Calculated properties

HSE06 gives Mg3La2Ag (Pmm2) a theoretical electronic band gap of 0.00 eV. rev-vdW-DF2 predicts that niobium monosulfide (P-6m2) (-2% biaxial strain in the (10-10) plane) has an electronic density of states near the Fermi level (within about 0.2 eV) of 0.598 states/eV per atom, an average Fermi velocity of 5.728 10⁵ m/s, a strain energy per atom of 14.02 meV/atom and an average in-plane normal stress (+ tensile, − compressive) of -7.413 GPa. PBEsol predicts that TaNi5 (F-43m) (+1.2% uniaxial strain along [111]) has an atomic volume of 11.5 Å³ per atom. r2SCAN-L predicts that Ta2Ru (P-3m1) has a formation enthalpy of -0.29 eV per atom. PBEsol gives SbGaN2 (R3m) an electronic density of states near the Fermi level (within about 0.2 eV) of 0.264 states/eV per atom. PBEsol predicts that Fe6Ga3Al2V (Immm) has an energy relative to the composition-weighted average of Fe2GaAl and Fe2GaV in their Fm-3m forms of 2.872 meV/atom, a ν (Hill average) of 0.278, a vL (polycrystal) of 6.728 km/s, a speed of sound (shear waves, polycrystal) of 3.729 km/s and a θD from the mean sound velocity of 549.0 K. SevenNet-l3i5 (machine-learned potential) gives Y2InN (R-3m) a formation enthalpy of -1.09 eV per atom. PBEsol gives InGa2P3 (C222) a formation enthalpy of -0.32 eV per atom. Experiment gives S (R-3) a volume of 24.10 Å³/atom (diffraction). LDA gives cyclohexasulfur (sulphur) an atomic volume of 20.3 Å³ per atom. LDA predicts that MgPtCu2 (P4/mmm) has an electronic density of states near the Fermi level (within about 0.4 eV) of 0.223 states/eV per atom. rVV10 gives Hf2ZrSSe5 (P3m1) an orientationally averaged effective hole mass (harmonic average) of 0.263 m₀, a modulus of rigidity (Hill average) of 23.25 GPa, a VRH Young's modulus of 57.50 GPa, an elastic modulus C11 of 114.2 GPa and an elastic modulus C12 of 24.45 GPa. AM05 gives BaSr3ZnAu (Pmm2) an electronic density of states near the Fermi level (within about 0.4 eV) of 1.133 states/eV per atom. r2SCAN gives ZrZnSb2 (Amm2) an electronic density of states near the Fermi level (within about 0.2 eV) of 0.543 states/eV per atom, an unscreened plasma energy averaged over polarisation directions of 5.058 eV and a mean ρ0 × λ over crystal directions of 13.62 10⁻¹⁶ Ω m². GW (G0W0 from HSE06) predicts that C4BiSbO6 (Cm) has a theoretical electronic band gap of 4.43 eV. PBEsol gives Cd2PAt (I-42d) (remark: doubtful) a static dielectric constant κ of 13.7. rVV10 predicts that Zr3SeTe5 (P3m1) (-0.8% biaxial strain in the (0001) plane) (remark: without LO-TO splitting) has a highest Γ-point phonon frequency of 220 cm^-1. MS-B86bl gives Sn2TaSe4Te2 (C2/m) (+0.5% biaxial strain in the (001) plane) an electronic density of states near the Fermi level (within about 0.2 eV) of 0.473 states/eV per atom. RPA@r2SCAN gives ZrSi3C4 (R3m) a formation enthalpy of -0.13 eV per atom. PBEsol gives CaLaAuCu (P3m1) an electronic density of states near the Fermi level (within about 0.2 eV) of 0.903 states/eV per atom, an average Fermi velocity of 2.836 10⁵ m/s, a modulus of rigidity (Hill average) of 21.91 GPa, a VRH Young's modulus of 58.35 GPa, an elastic modulus C11 of 81.39 GPa and an elastic modulus C12 of 44.70 GPa. HISS predicts that Sr3Ca3Ga4As8 (C2) has an atomic volume of 25.6 Å³ per atom. PBEsol gives Sc3SeS (P2/m) a minimum optical phonon frequency ω_min at the Γ point (imaginary modes negative) of 106.1 cm^-1. PBEsol predicts that dimanganese arsenide (P4/nmm) (+2% uniaxial strain along [100]) (remark: without LO-TO splitting) has a highest Γ-point phonon frequency of 333 cm^-1. vdW-DF-cx predicts that Rb2KAu3Bi2 (R-3m) has an atomic volume of 32.1 Å³ per atom. DD-RSH-CAM predicts that LaInSe3 (P21/m) (on the lattice of YInSe3) has a theoretical minimum direct band gap of 2.833 eV.